Lattice constant a, by material and method

NaAuTe (P63/mmc)
- calculated, DFT (PBE): 4.701 Å
- calculated, DFT (r2SCAN): 4.662 Å
- calculated, DFT (PBEsol): 4.631 Å
- measured: 4.567 Å (diffraction)

ThCu2Ge2 (I4/mmm)
- calculated, DFT (r2SCAN): 4.185 Å
- calculated, DFT (PBEsol): 4.144 Å
- measured: 4.152 Å (ThCr2Si2 type)

Ba2MgB6O12 (R-3)
- calculated, DFT (PBE): 7.151 Å
- measured: 7.094 Å (single crystal, single-crystal X-ray diffraction)

murdochite-type Ni6MnO8
- calculated, PBE+U: 8.403 Å
- measured: 8.312 Å